First-principles data

Calculations on orthorhombic indium(II) sulfide (InS) [No. 58] ([100] axis strained uniaxially by -1.5%) with HSE06 yield a computed minimum direct band gap of 2.646 eV, a directionally averaged hole effective mass (harmonic mean) of 0.616 mₑ, an elastic strain energy of 0.297 meV atom⁻¹ and a uniaxial tensile stress (negative in compression) of -0.193 GPa. In the lab, unstrained InS (orthorhombic, Pnnm) shows a smallest direct gap of 2.58 eV (single crystal, 10 K, optical absorption).
With r2SCAN, we obtain for monoclinic dibarium trisilicate (Ba2Si3O8) [No. 4] (-1.5% (001) biaxial strain) a lowest ω_opt(Γ) (< 0 if imaginary) of 57.40 cm⁻¹, a direction-averaged optical dielectric constant of 2.709 and a long-wavelength index of refraction (isotropic average) of 1.646. When unstrained Ba2Si3O8 (P21/c) is measured, the refractive index is 1.645 (at 589 nm, greatest principal value).
Calculations on Ba2YBiO2Te3 [Cm] with MACE-MPA-0 (machine-learned potential) yield a volume of 30.3 Å³ per atom.
With r2SCAN, we obtain for Zn2Ge2PAs3 [Amm2] a ρ of 5.006 g cm⁻³, a mean distance to the closest neighbouring atom of 2.383 Å, an a-axis length of 7.968 Å, a b of 7.903 Å and a c-axis length of 11.20 Å.
With r2SCAN, we obtain for orthorhombic intermetallic MgZr7 [No. 71] a heat of formation of 0.02 eV atom⁻¹.
Calculations on rhombohedral titanium rhodium cobalt germanide (TiRhCoGe) [No. 160] with SevenNet-l3i5 (machine-learned potential) yield a volume of 13.6 Å³ per atom.
With TM, we obtain for rhombohedral lead tin telluride (PbSn4Te5) [No. 166] a heat of formation of -0.32 eV atom⁻¹.
Calculations on monoclinic benzene (C6H6) [P21/c] (+3% biaxial strain in the (001) plane, other dimensions held) with r2SCAN+D3(BJ) yield a computed minimum direct band gap of 4.661 eV.
With r2SCAN+D3(BJ), we obtain for triclinic AlPO2Se2 [No. 1] a me* of 0.88 mₑ.
Calculations on monoclinic calcium cadmium niobium oxide (CaCdNb4O12) [No. 12] ([010] axis strained uniaxially by -0.5%) with r2SCAN (remark: doubtful) yield a directionally averaged hole effective mass (harmonic mean) of 1.878 mₑ.
Calculations on cubic Cs2KRuC6N6 [No. 225] with AM05 yield a density of states within about 0.4 eV of the Fermi energy of 0.379 states/eV per atom, a spin polarization near the Fermi level of -37.76 % and a max. atomic spin moment ms of 0.608 μ_B.
Calculations on monoclinic Ag2SiSe3 [No. 9] (at a pressure of 3 GPa) with HSE06 yield a computed bandgap of 2.11 eV.